Computed values

antifluorite rubidium sulfide (Fm-3m), +1.2% (110) biaxial strain | HSE06 | calculated VBM–CBM gap 2.97 eV
trigonal InAg (P-3m1) | rSCAN | calculated VBM–CBM gap 0.00 eV
trigonal Ni2Ti3 (P-3m1), in the Al3Ni2 lattice | PBE | calculated VBM–CBM gap 0.00 eV
antifluorite Li2Se (Fm-3m), +0.8% uniaxial strain along [001] | GW (G0W0@PBE) | calculated VBM–CBM gap 4.38 eV
rhombohedral AlBP2 (R3m) | PBE | calculated VBM–CBM gap 0.58 eV
tetragonal Al4PAsSb2 (I-42m) | MS2 | calculated VBM–CBM gap 1.09 eV
wurtzite MgSe (P63mc), -2% biaxial strain in the (0001) plane | GLLB-SC | calculated VBM–CBM gap 5.08 eV [observed: unstrained MgSe (zinc blende, F-43m): band gap = 4.05 eV (300 K)]
tetragonal Ta3Nb (P4/mmm) | r2SCAN | calculated VBM–CBM gap 0.00 eV
tetragonal AgCaTeF (P4/nmm) | LDA | calculated VBM–CBM gap 1.37 eV
zinc-blende AlP (F-43m), +2% biaxial strain in the (001) plane | GW (G0W0@PBE) | calculated VBM–CBM gap 2.08 eV [observed: unstrained AlP (F-43m): band gap = 2.45 eV (300 K, indirect absorption edge)]
tetragonal germanium disulfide (I-42d) | HSE06@PBE | calculated VBM–CBM gap 3.49 eV [observed: GeS2 (phase not stated): band gap = 3.4 eV]
cubic SnPdTi (F-43m), in the HfPdSn lattice | LDA | calculated VBM–CBM gap 0.48 eV
tetragonal AlGaScN3 (I4mm), shear strain of +3% between the [110] and [001] directions | SCAN | calculated VBM–CBM gap 1.19 eV
antifluorite sodium telluride, pressure: 3 GPa | LDA | calculated VBM–CBM gap 2.51 eV
MoHfC2 (P-3m1), on the lattice of MoVC2 | PBE | calculated VBM–CBM gap 0.00 eV
rhombohedral Sc4C3 (R-3m) | mBJ | calculated VBM–CBM gap 0.73 eV